DFT results

Calculations on monoclinic PtWTa2SiGe3 (Pm, #6) with PET-OMat-S (machine-learned potential) yield a formation energy of -0.02 eV per atom.

With MACE-MPA-0 (machine-learned potential), we obtain for cubic MgCa3F8 (Pm-3m, #221) a highest zone-centre vibration of the computed cell of 394.6 cm⁻¹.

With LDA (VWN), we obtain for tetragonal InP (P4/nmm, #129) (remark: doubtful) a density of states at the Fermi level of 0.256 states/eV per atom.

Calculations on the (100) face of tetragonal V3B2 (P4/mbm, #127) (11.5 Å slab) with PET-OMAD-S (machine-learned potential) yield a surface energy of 3.96 J/m².

Calculations on Co2CuS4 (Fd-3m) with SevenNet-0 (machine-learned potential) yield a volume of 15.2 Å³ per atom. Measurements on Co2CuS4 (Fd-3m) find a volume of 15.14 Å³/atom (diffraction).

With GGA-PBEsol, we obtain for the (010) face of orthorhombic NiPdSi2 (Pmn2_1, #31) (10.7 Å slab) a surface energy of 1.92 J/m².

With TPSS, we obtain for cubic AuW3 (Fm-3m, #225) (remark: doubtful: the cell and its end members may not have kept one structure) an energy of mixing from W and Au in the Im-3m structure of 559.4 meV/atom.

Calculations on the (110) face of cubic CrMnGe2 (Fm-3m, #225) (6.2 Å slab) with DFT-LDA yield a mean distance to the nearest neighbour of 2.478 Å, a distance between the film's outermost nuclei of 4.491 Å and a shortest distance between two atoms of 2.428 Å.

With GGA-PBE, we obtain for orthorhombic Mg3PSb (Cmme, #67) a volume of 25.3 Å³ per atom.

Calculations on a 2D form of monoclinic Bi2Sb4Te9 (C2/m, #12) (2L) with DFT-LDA yield an ionization energy of 5.03 eV.

Calculations on the (0001) face of hexagonal Ag3Au (P6_3/mmc, #194) (4.8 Å slab) with WC (remark: doubtful: it includes the strain energy of another functional's geometry) yield a surface energy of 1.18 J/m².

Calculations on tetragonal NbTaHfC3 (I4mm, #107) with GGA-PBE yield a bulk modulus of 288 GPa.

With LAK, we obtain for the (110) face of cubic AlN (F-43m, #216) (7.8 Å slab) (remark: doubtful: it includes the strain energy of another functional's geometry) a surface energy of 2.49 J/m².

Calculations on the (11-20) face of rhombohedral BeK4PAs (R3m, #160) (8.5 Å slab) with PET-MAD-S 1.6 (machine-learned potential) yield a surface energy of 0.37 J/m².

Calculations on the (100) face of baddeleyite TiO2 (9.4 Å slab) with GGA-PBE yield an electron affinity of 5.27 eV. Measurements on TiO2 (rutile, P42/mnm) find an electron affinity of 3.9 eV (approximate).

Calculations on the (11-20) face of rhombohedral Li2Na2TeSe (R3m, #160) (11.8 Å slab) with GGA-PBE yield an ionization energy of 4.40 eV.